K2Mg2AsBi in P4mm / DFT-r2SCAN / ΔE_f -0.72 eV/atom
BiSbAlS4Br in Cm, -2.4% biaxial strain in the (001) plane / r²SCAN+D3(BJ) / maximum first-shell bond length around aluminum 2.457 angstrom / lattice strain Δd/d_0 of the (001) planes 3.104 %
K3Cu3P2 (potassium copper phosphide) in R-3m / r²SCAN+D4 / volume per atom 22.7 Å^3/atom; vs lab value: volume 23.53 Å³/atom (diffraction)
CuGeP2 in I-42d, +2% biaxial strain in the (001) plane / HSE12 / volume per atom 19.0 Å^3/atom
V4ZnC2S in P-6m2 / SevenNet-0 (machine-learned potential) / G_H 44.18 GPa / Young's modulus (Voigt–Reuss–Hill average) 120.3 GPa / elastic stiffness c11 191.0 GPa / elastic stiffness c12 122.8 GPa / elastic stiffness c13 112.3 GPa / elastic stiffness c33 233.1 GPa
thallous iodate in R3m / DFT (LDA) (remark: without LO-TO splitting) / ω_max(Γ) 638 1/cm
Co2IrSi3 in P4/mmm / DFT-PBEsol / bulk modulus B 246 GPa
Hf2TiTe6 (hafnium titanium telluride) in R-3 / rVV10 / average DOS within approximately ±0.2 eV of the Fermi level 0.444 states/eV per atom / G_H 18.91 GPa / Young's modulus (Voigt–Reuss–Hill average) 46.99 GPa / elastic stiffness c11 72.65 GPa / elastic stiffness c12 17.01 GPa / elastic stiffness c13 15.99 GPa
Ga2Al3P3As2 in Imm2 / DFT-r2SCAN / maximum first-shell bond length around aluminum 2.446 angstrom
L12 NiPt3 in Pm-3m / DFT (LDA) / average DOS within approximately ±0.2 eV of the Fermi level 1.610 states/eV per atom / average band velocity magnitude at E_F 2.892 10⁵ m/s / largest local magnetic moment (spin contribution) 0.609 μ_B
intermetallic W2Cr3Mo in Amm2 / DFT-r2SCAN (remark: doubtful: the reference from which the result counts may be unsound) / ΔE_f 0.21 eV/atom
full-Heusler ZrNi2Sn / PET-OMat-S (machine-learned potential) / volume per atom 15.6 Å^3/atom; vs lab value: volume 15.45 Å³/atom (diffraction)
LaScTa2O8 (lanthanum scandium tantalum oxide) in C2 / DFT (LDA) / effective mass of electrons 1.34 m₀
MgTi2O4 (magnesium titanium oxide) in Cmcm / TPSS / average DOS within approximately ±0.4 eV of the Fermi level 0.416 states/eV per atom
calcium metasilicate in Imma / rigid-ion Morse (force field) (remark: doubtful) / volume per atom 9.7 Å^3/atom; vs lab value: CaSiO3 (P-1): volume 13.26 Å³/atom (diffraction)
TiMo3CN3 in P3m1 / SevenNet-l3i5 (machine-learned potential) / lowest optical-branch frequency at the BZ center (negative for an imaginary mode) 64.32 1/cm
intermetallic Mg3CuZn2 in P4/mmm / HSE12+SOC / average DOS within approximately ±0.2 eV of the Fermi level 0.258 states/eV per atom
Na2CaCl4 (sodium calcium chloride) in C2/m / DFT-r2SCAN / static dielectric constant ε_0 5.6
intermetallic Au7Zn in Fm-3m / PET-OMAD-S (machine-learned potential) (remark: without LO-TO splitting) / ω_max(Γ) 160 1/cm
SnBiTe3 (tin bismuth telluride) in R-3 / DFT (LDA) / lowest optical-branch frequency at the BZ center (negative for an imaginary mode) 31.08 1/cm
K2Pd2PtTe4 (potassium palladium platinum telluride) in C2/m / DFT-HSE06 / crystal density 5.824 g/cm³ / average nearest-neighbour interatomic distance 2.874 angstrom / cell length a 6.931 angstrom / lattice constant b 14.07 angstrom / lattice constant c 6.536 angstrom / β (conventional cell) 116.9 °
KGaGeSe3S in P1 / PBEsol+D3(BJ) / volume per atom 26.8 Å^3/atom
NbV3O10 (niobium vanadium oxide) in Pm / rVV10 (remark: doubtful: the cell and its end members may not have kept one structure) / mixing energy relative to V2O5 and Nb2O5 in the P21/m structure 13.46 meV atom⁻¹
MgZnO2 (magnesium zinc oxide) in P4/nmm, at 1.5 GPa / DFT-HSE06 / computed lowest direct bandgap 4.719 eV; vs lab value: MgZnO2 (alloy, P63mc): band gap 4.5 eV (film)